Within OFR2, Sc2Se3 (space group R-3c) is found to have an average volume per atom of 23.7 Å3/atom.

orthorhombic TiNbRu₃Ag (space group Amm2) was studied in PBEsol, where its average volume per atom equals 14.8 Å3/atom.

Within PBEsol, rhombohedral BaAg₂Sn (space group R3̄m) is found to have an average volume per atom of 27.5 Å3/atom.

Within PBEsol, monoclinic YInO₃ (space group Cm) is found to have an average volume per atom of 12.9 Å3/atom. When YInO3 (P63cm) is measured, the volume is 13.86 Å³/atom (diffraction).

orthorhombic Ir₂RhAg (space group Pmm2) was studied in PBEsol, where its average volume per atom equals 14.5 Å3/atom.

trigonal TlHgRhI₆ (space group P312) was studied in r2SCAN, where its average volume per atom equals 39.9 Å3/atom.

trigonal SrCoO₂ (space group P3₁21) was studied in PBEsol, where its average volume per atom equals 14.2 Å3/atom.

Within LDA, trigonal W₂Al (space group P3̄m1) is found to have an average volume per atom of 15.0 Å3/atom.

Within AM05, MgAl₂O₄ spinel is found to have an average volume per atom of 9.5 Å3/atom. Measurements on it find a volume of 9.87 Å³/atom (diffraction).

SnSi3 (space group P-4m2) (at 2 GPa) was studied in SG4, where its average volume per atom equals 22.5 Å3/atom.

Within PET-MAD-S 1.6 (machine-learned potential), monoclinic MgZnCd₂Te₄ (space group Cm) (under biaxial strain of +3% in the (010) plane) is found to have an average volume per atom of 34.2 Å3/atom.

trigonal Cs₃FBr₂ (space group P3̄m1) was studied in BLYP, where its average volume per atom equals 44.7 Å3/atom.

tetragonal TaCu₅ (space group P4/mmm) was studied in EAM (force field), where its average volume per atom equals 12.7 Å3/atom.

Ti6O (space group P-31m) was studied in PBEsol, where its average volume per atom equals 14.8 Å3/atom. As measured, Ti6O (P-31m) has a volume of 15.43 Å³/atom (diffraction).

Within PBEsol, B2 NiMn ([111] axis strained uniaxially by +3%) is found to have an average volume per atom of 12.0 Å3/atom. Experiment gives unstrained NiMn (Pm-3m) a volume of 13.23 Å³/atom (diffraction).

Within PET-OMat-S (machine-learned potential), tetragonal GaAl₂N₃ (space group I4̄m2) is found to have an average volume per atom of 11.0 Å3/atom.